Crystal & Space group & System & measured & Functional & Remark & Result \\
\hline
HfSn2S5Se & - & sheet, +2.4% biaxial strain in its plane & - & WC & - & electron affinity 5.8 eV \\
trigonal Ga$_2$AlN$_3$ & P3m1 & at 16 GPa & - & DFT (PBEsol) & - & mean electron mass 0.26 electron masses \\
tetragonal Sr$_2$TiSnO$_6$ & P4/mmm & - & - & DFT (PBEsol) & - & volume 13 Å³ per atom \\
ScInN2 & R-3m & - & - & DFT (PBEsol) & - & bulk modulus 193 GPa \\
monoclinic ordered NiSi$_{0.25}$Ge$_{0.75}$ & Pm & - & - & DFT (PBE) & - & density of states within about 0.2 eV of the Fermi level 0.267 states/eV per atom \\
1T-HfSe2 & P-3m1 & - & smallest direct gap = 2.02 eV (1T, reflectivity) & GW (G0W0 from PBE) & - & calculated smallest direct gap 2.103 eV \\
cubic Ag$_3$Pt & Pm$\bar{3}$m & +1.5% biaxial strain in the (001) plane & - & r2SCAN meta-GGA & doubtful & density of states within about 0.2 eV of the Fermi level 0.251 states/eV per atom \\
monoclinic ordered Ga$_{0.5}$Al$_{0.5}$P$_{0.75}$As$_{0.25}$ & Pm & +3.6% biaxial strain in the (100) plane & - & DFT (PBEsol) & - & mean electron mass 0.10 electron masses \\